| Crystal | Space group | System | Method | Remark | Result | experiment |
|---|---|---|---|---|---|---|
| Sc2MoZn5 | I4mm | - | MS-PBEl | doubtful: it includes the strain energy of another functional's geometry | formation energy from the elements -0.13 eV atom⁻¹ | - |
| Y₃TaN₄ (yttrium tantalum nitride) | Cmmm | - | PBEsol | - | resistivity ρ at 300 K 22.4 uOhm cm | - |
| WMoSiGe₃ | Cm | under uniaxial strain of +1% in the [100] direction, other dimensions fixed | MACE-MPA-0 (machine-learned potential) | without LO-TO splitting | maximum zone-center phonon frequency (no LO-TO splitting) 305 cm⁻¹ | - |
| SnTiS₂Se₂ | P3m1 | - | rVV10 | - | softest optical mode frequency at q = 0 (negative if unstable) 14.52 cm⁻¹ | - |
| Ga₄AlSb₅ (gallium aluminum antimonide) | I-4 | - | PET-OMAD-S (machine-learned potential) | - | single-crystal elastic constant C44 35.68 GPa; Poisson's ratio (Voigt–Reuss–Hill average) 0.266; theoretical Vickers hardness (H_v, empirical model) 4.076 GPa; longitudinal acoustic velocity (polycrystalline average) 3.993 km s⁻¹; transverse sound velocity v_t of the polycrystalline aggregate 2.256 km s⁻¹; elastic Debye temperature θ_D 244.2 K | - |
| V₅Cu intermetallic | Cmmm | - | SG4 | - | density of states N(E) averaged over approximately E_F ± 0.2 eV 1.236 states/eV per atom | - |
| YVN2 | R-3m | on the lattice of YTaN2 | r²SCAN | - | mean NN distance 2.250 angstrom; mean bond length between the V site and its 6 nearest neighbours 2.196 angstrom | - |
| AuCu₂Zn intermetallic | I4/mmm | - | optB88-vdW | - | formation energy from the elements -0.11 eV atom⁻¹ | - |
| Rb₂SiH₆ | Fm-3m | - | PET-OMAD-S (machine-learned potential) | - | longitudinal acoustic velocity (polycrystalline average) 3.373 km s⁻¹; transverse sound velocity v_t of the polycrystalline aggregate 1.925 km s⁻¹; elastic Debye temperature θ_D 262.8 K | - |
| Y3RuNi2 | P4/mmm | on the lattice of Y3RuAu2 | optB88-vdW | - | calculated electronic band gap 0.00 eV | - |
| Ti₂V₂NiZn intermetallic | I-4m2 | - | r²SCAN | - | mass density 6.336 g/cc; mean NN distance 2.567 angstrom; a-axis lattice constant 4.277 angstrom; c lattice constant 18.44 angstrom; average nearest-neighbor distance around Ti (CN = 12) 2.764 angstrom; average nearest-neighbor distance around V (CN = 12) 2.759 angstrom | - |
| gamma′-TaCo₃ | - | biaxial ε_∥ = +0.8%, (111) plane | PBEsol | - | volume per atom 11.7 Å^3/atom | unstrained TaCo3 (Pm-3m): volume = 12.36 Å³/atom (diffraction) |
| Ga4AlAs2Sb3 | Cm | - | MACE-MPA-0+D3(BJ) (machine-learned potential) | - | formation energy from the elements -0.18 eV atom⁻¹ | - |
| ZrRuN | P4/nmm | - | optB88-vdW | - | softest optical mode frequency at q = 0 (negative if unstable) 118.5 cm⁻¹ | - |
| NaLiZnSeS | Cm | - | PBEsol | - | mass density 3.567 g/cc; mean NN distance 2.473 angstrom; a-axis lattice constant 15.42 angstrom; b 4.011 angstrom; c lattice constant 6.952 angstrom; conventional-cell β 116.7 degrees | - |
| CdZn₄Se₄Te | Cm | - | HSE06 | - | calculated minimum direct band gap 1.802 eV; harmonic mean of the directional hole effective masses 0.303 m_e | - |
| Ti₂NiGa intermetallic | P4/mmm | with the lattice vectors of Sc₂NiGa | PBEsol | - | ρ × λ (directional average) 11.95 10⁻¹⁶ Ω m²; (ρλ)_ab 10.76 10⁻¹⁶ Ω m²; product of resistivity and electron mean free path along the c direction 15.36 10⁻¹⁶ Ω m² | - |
| As4S3O | P1 | - | LDA | doubtful: the gap is so narrow that the bands may be crossed or inverted | calculated electronic band gap 0.08 eV | - |
| Mo₂MnVPt₄ intermetallic | Cmmm | - | PBEsol | - | softest optical mode frequency at q = 0 (negative if unstable) 80.37 cm⁻¹ | - |
| TaAg₂In intermetallic | P2/m | - | PET-OMat-S (machine-learned potential) | without LO-TO splitting | maximum zone-center phonon frequency (no LO-TO splitting) 168 cm⁻¹ | - |
| Rb₃ClBr₂ | P-3m1 | - | DD-r2SCANH | - | calculated electronic band gap 7.67 eV | - |
| TaRu₃ intermetallic | P6₃/mmc | - | SevenNet-l3i5 (machine-learned potential) | - | volume per atom 14.9 Å^3/atom | - |
| TiPtS₂Te₂ | P3m1 | with the lattice vectors of SnPtS₂Te₂ | rVV10 | - | mean NN distance 2.651 angstrom; mean bond length between the Ti site and its 6 nearest neighbours 2.581 angstrom | - |
| half-Heusler ScRhTe | - | - | LDA | - | volume per atom 19.6 Å^3/atom | - |